Relaxed structures from a DFT study of Ba on Sr's site in SrTiO3 (Pm-3m)

They can include metastable forms and reference structures, such as a clean host or a free molecule. Learned potentials proposed many of the starting structures, and made any amorphous part.

A periodic cell (BaO36Sr11Ti12, charge +2), relaxed in r2SCAN with forces of up to 0.17 eV/Å left:
60
Lattice="3.9067 7.8133 3.9067 3.9067 3.9067 -7.8133 -3.9067 7.8133 -3.9067" pbc="T T T"
Ti 1.919 9.668 -9.794
O 0.007 9.771 -9.751
O 1.807 11.858 -9.664
O 0.581 12.733 -9.613
O 2.069 5.915 -7.756
O 1.962 9.741 -7.811
O -1.921 9.81 -7.792
Sr 3.901 11.747 -7.801
O 2.099 13.82 -7.785
Sr 3.931 15.655 -7.78
Sr -0.079 11.607 -7.631
Ti 1.765 5.851 -5.884
O -0.005 6 -5.865
O 5.584 7.823 -5.872
Ti -2.006 9.742 -5.896
Ti 1.956 9.73 -5.899
Ti 5.783 9.801 -5.922
O 3.902 9.91 -5.875
O 1.91 11.741 -5.89
Ti 1.941 13.689 -5.917
O 2.181 7.779 -5.816
O 0.027 9.69 -5.83
O 3.937 13.665 -5.752
O 1.985 15.65 -5.781
Sr 3.858 11.71 -3.958
Sr 0.038 11.76 -4.014
O -1.933 5.872 -3.889
O 2.04 5.875 -3.937
Sr -0.004 7.844 -3.945
O 5.82 9.729 -3.899
O -1.923 9.835 -3.89
O 2 9.791 -3.896
O 1.943 13.652 -3.887
Sr 3.841 15.634 -3.933
Sr 3.901 7.861 -3.844
O 0.001 2.013 -1.998
O -1.95 3.924 -1.956
Ti 1.936 5.887 -1.996
O -0.039 6.014 -1.968
Ti 2.015 9.775 -1.992
Ti 5.856 9.772 -1.977
O 0.048 9.871 -1.985
Ti -1.77 9.973 -2.005
O -0.031 13.518 -1.968
Ti 1.867 13.636 -2.011
O 1.906 15.631 -1.985
O 1.943 3.951 -1.944
O 3.911 5.91 -1.949
O 1.949 7.848 -1.939
O 3.919 9.723 -1.895
O 2.08 11.739 -1.923
O 5.755 11.752 -1.949
Sr -0.017 3.96 -0.088
O 1.944 5.869 -0.004
Sr 3.901 7.814 -0.045
O 1.908 9.797 0.021
Sr 3.899 11.694 -0.009
O 1.974 7.823 1.921
Ti 1.922 9.748 1.913
Ba 3.875 7.768 3.812
